Simulation summary

GaZn2Y6 (Immm); r²SCAN; mean atomic volume: 26.7 Å³ per atom
AlInCa2O5 (Cmc21); r2SCAN shifted to the HSE06 gap; refractive index along the a axis at 589 nm: 1.90; refractive index nb at 589 nm: 1.89; n (E ∥ c, λ = 589 nm): 1.86
InSbSe (Cm); r2SCAN+rVV10; elastic stiffness C11: 26.6 GPa; elastic stiffness C12: 10.4 GPa; elastic stiffness C13: 12.7 GPa; elastic stiffness C22: 66.8 GPa; elastic stiffness C23: 15.1 GPa; elastic stiffness C33: 37.0 GPa
SnAsO4F (Pnma); r2SCAN shifted to the HSE06 gap; long-wavelength index of refraction: 1.70; ε_inf: 2.88; optical constant n at 589 nm: 1.72; Δn (long-wavelength limit): 0.046; double refraction for 589 nm light: 0.051; constringence: 44
C15 TaV2 (Fd-3m); r²SCAN (remark: metallic, and in good metals electrons carry most of the heat); Wiedemann–Franz estimate of κe at room temperature: 7.0 W/mK; ratio of bulk modulus to shear modulus: 6.51; longitudinal speed of sound: 4.89 km s⁻¹; transverse sound velocity: 1.75 km s⁻¹; average sound velocity: 1.98 km s⁻¹; θD: 240 K; κ_min: 0.77 W/mK; vs measured: Debye temperature 295 K (polycrystal, from elastic constants, resonant ultrasound spectroscopy)
CaMnSiO5H (P212121); r2SCAN+U; K0: 115 GPa
Pd3Mg4 (R-3); r²SCAN; K0: 90 GPa
WGdB4 (Pbam); r²SCAN; 5d orbital population per Gd atom (occupied states): 2.1; DOS-weighted average of E − E_VBM over occupied Gd 5d states: -3.89 eV; 4f orbital population per Gd atom (occupied states): 7.1; DOS-weighted average of E − E_VBM over occupied Gd 4f states: -4.51 eV; 5d orbital population per W atom (occupied states): 4.7; DOS-weighted average of E − E_VBM over occupied W 5d states: -3.37 eV
CrSc3S6 (R-3); r²SCAN; local magnetic moment on Cr: 2.72 μB
Cu4MgCa (F-43m); r²SCAN; ε″ (interband, 0.5 eV): 72; ε″ (interband, 0.75 eV): 47; ε″ (interband, 1 eV): 25; ε″ (interband, 1.25 eV): 20; ε″ (interband, 1.5 eV): 19; ε″ (interband, 2 eV): 11
KGdP2O7·2H2O (P21/c); r²SCAN; potassium electric field gradient (Vzz): -2.76 ×10²¹ V/m²; ηQ(K): 0.29; abs(CQ) for K: 4.02 MHz; frequency of the uppermost K NQR line: 2.04 MHz; gadolinium electric field gradient (Vzz): 7.49 ×10²¹ V/m²; ηQ(Gd): 0.33
La6AuGa (I4/mmm); r²SCAN; 400–700 nm absorption cross section per volume of a sphere in water in the small-particle limit: 15 μm²/μm³; 700–1350 nm absorption cross section per volume of a sphere in water in the small-particle limit: 3.1 μm²/μm³